| Formula | Space group | System | Functional | Remark | Result | measured |
|---|---|---|---|---|---|---|
| trigonal Ge5Si2C | P3m1 | indium atom occupying a germanium lattice site (site 4 of 5), 5% In | LDA | - | density of states within about 0.4 eV of the Fermi level 0.115 states/eV per atom | - |
| S | P3121 | Sb substituting for S, 1 in 27 | PBE | - | lattice constant a 5.191 Å; lattice constant c 4.434 Å; mean distance from the doped site to its 2 nearest neighbours 2.461 Å; change in volume per atom 3.856 % | - |
| W3S4Se2 | Cm | - | PBE+D3(BJ) | - | formation energy -0.81 eV/atom | - |
| CuZn2GaS4 | I-42m | neutral S vacancy, 32-atom cell, from the pure elements | LDA | doubtful: it includes the strain energy of another functional's geometry | formation energy 3.78 eV | - |
| rhombohedral Zn3InAlO6 | R3m | thallium atom occupying a zinc lattice site (site 1 of 3), 1 in 12 | PBEsol0 | - | calculated widest gap near the Fermi level 1.823 eV; calculated gap between filled and empty levels 0.000 eV | - |
| orthorhombic MnCoAs(100) | Pmm2 | 8.8 Å film | LDA | - | net magnetic moment 1.04 μB/atom | - |
| double perovskite Ba2MgWO6 | - | - | r2SCAN | - | volume 13.4 Å³/atom | volume = 13.35 Å³/atom (diffraction) |
| monoclinic SnGeS3Se | C2/m | neutral interstitial copper atom, 24-atom cell, from the pure elements | PET-OMAD-S+D3(BJ) (machine-learned potential) | - | formation energy -0.27 eV | - |
| tetragonal AuZr2(001) | I4/mmm | 17.1 Å film | LDA | - | density of states within about 0.2 eV of the Fermi level 1.022 states/eV per atom | - |
| chalcopyrite BeSnAs2 | - | aluminum atom occupying a tin lattice site, 1 in 8 | r2SCAN | - | substitution energy -0.32 eV | - |
| rhombohedral La2SbBi | R-3m | neutral vacant lanthanum site, 28-atom cell, from the pure elements | MACE-MPA-0 (machine-learned potential) | - | formation energy 4.72 eV | - |
| 1T-SnSe2 | P-3m1 | I substituting for Se, 1 in 18 | r2SCAN | - | calculated widest gap near the Fermi level 0.485 eV; calculated gap between filled and empty levels 0.000 eV | undoped SnSe2 (P-3m1): band gap = 1.23 eV (piezoreflectance and absorption) |
| Ti2GaAl | Pmmm | (110) surface, 9.2 Å film | PBEsol+SOC | - | work function 4.38 eV | - |
| orthorhombic Ca3PbF8 | Cmmm | oxygen atom occupying a fluorine lattice site (next to 3 Ca, 6 F and 1 Pb), 1 in 16 | PBE | - | net spin moment of the cell 1 μB; largest spin moment on one atom 0.484 μB | - |
| orthorhombic SnSiO4 | Cmmm | neutral oxygen interstitial, 24-atom cell | PBEsol | - | calculated widest gap near the Fermi level 2.235 eV; calculated gap between filled and empty levels 2.235 eV | - |
| hexagonal BaSi2(11-20) | P6/mmm | 16.4 Å film | PBEsol | - | work function 3.13 eV | - |